DFT results

[DFT-r2SCAN] HfSiO4 (P63mc) (remark: without LO-TO splitting): highest zone-center phonon = 1137 cm-1 [experimental value: HfSiO4 (I41/amd): highest zone-centre phonon 1022 cm⁻¹ (powder, Raman spectroscopy)]
[SevenNet-l3i5 (machine-learned potential)] tetragonal Ca1 Cu2 Zr1 (P4/mmm, no. 123) (remark: without LO-TO splitting): highest zone-center phonon = 204 cm-1
[DFT-r2SCAN] tetragonal Cd1 Li1 P1 Te4 (I4̄, no. 82) (remark: without LO-TO splitting): highest zone-center phonon = 353 cm-1
[DFT (LDA)] Ba2BeN2 (I4/mmm) (remark: without LO-TO splitting): highest zone-center phonon = 1216 cm-1
[HISS] Sn2Si2CGe3 (Pmm2) (remark: without LO-TO splitting): highest zone-center phonon = 545 cm-1
[BEEF-vdW] tetragonal Hf1 Ni2 Pt1 (P4/mmm, no. 123) (remark: without LO-TO splitting): highest zone-center phonon = 221 cm-1
[DFT-PBEsol] rhombohedral Li1 O2 Rh1 (R3m, no. 160) (remark: without LO-TO splitting): highest zone-center phonon = 517 cm-1
[SevenNet-0 (machine-learned potential)] trigonal Au2 Ca1 Ga2 Sr1 (P3̄m1, no. 164), +1.5% uniaxial strain along [1-100] (remark: without LO-TO splitting): highest zone-center phonon = 176 cm-1
[DFT (LDA)] tetragonal Hf3 Pd1 (P4/mmm, no. 123) (remark: without LO-TO splitting): highest zone-center phonon = 166 cm-1
[DFT-r2SCAN] tetragonal Cu3 Nb1 (P4/nmm, no. 129) (remark: without LO-TO splitting): highest zone-center phonon = 250 cm-1
[r2SCAN+rVV10] GeBi2S4 (R-3m) (remark: without LO-TO splitting): highest zone-center phonon = 277 cm-1
[DFT-r2SCAN] tetragonal Hf2 In1 Mo1 (P4/mmm, no. 123), at 4 GPa (remark: without LO-TO splitting): highest zone-center phonon = 205 cm-1
[DFT-PBEsol] orthorhombic Co2 La1 Lu1 Si2 (Imma, no. 74), +2.4% uniaxial strain along [100], other dimensions held (remark: without LO-TO splitting): highest zone-center phonon = 374 cm-1
[MACE-MPA-0 (machine-learned potential)] monoclinic Ag3 Cu1 Ni1 (Cm, no. 8), at 4 GPa (remark: without LO-TO splitting): highest zone-center phonon = 193 cm-1
[PET-OMat-S (machine-learned potential)] tetragonal In1 Sc2 Te2 Y1 (P4mm, no. 99), -0.8% biaxial strain in the (001) plane (remark: without LO-TO splitting): highest zone-center phonon = 252 cm-1
[DFT-PBEsol] orthorhombic Ba1 Lu4 O8 Pb1 (Amm2, no. 38), +1.5% biaxial strain in the (001) plane (remark: without LO-TO splitting): highest zone-center phonon = 557 cm-1
[DFT-PBEsol] rhombohedral S1 Se2 Sn5 Te2 (R3m, no. 160) (remark: without LO-TO splitting): highest zone-center phonon = 195 cm-1
[PET-MAD-S 1.6 (machine-learned potential)] CsTlZrF6 (P312) (remark: without LO-TO splitting): highest zone-center phonon = 557 cm-1
[DFT-r2SCAN] trigonal Ga2 Mn1 Ni3 (P3̄m1, no. 164), -0.75% biaxial strain in the (0001) plane (remark: without LO-TO splitting): highest zone-center phonon = 264 cm-1
[DFT-HSE06] Sc5AlN6 (Cmmm) (remark: without LO-TO splitting): highest zone-center phonon = 661 cm-1
[DFT-PBEsol] rhombohedral As1 Ca2 Pd3 (R3̄m, no. 166) (remark: without LO-TO splitting): highest zone-center phonon = 244 cm-1
[PET-OMat-S+D3(BJ) (machine-learned potential)] chalcostibite CuSbS2 (Pnma), -0.8% biaxial strain in the (001) plane (remark: without LO-TO splitting): highest zone-center phonon = 355 cm-1 [experimental value: CuSbS2 (orthorhombic chalcostibite, Pnma): highest zone-centre phonon 332 cm⁻¹ (film, Raman spectroscopy)]
[MACE-MPA-0 (machine-learned potential)] Mg2ScAl3O8 (Cm) (remark: without LO-TO splitting): highest zone-center phonon = 736 cm-1
[SevenNet-l3i5 (machine-learned potential)] monoclinic La4 S1 Sc4 Se1 (C2/m, no. 12), on the lattice of La4Al4SeS (remark: without LO-TO splitting): highest zone-center phonon = 333 cm-1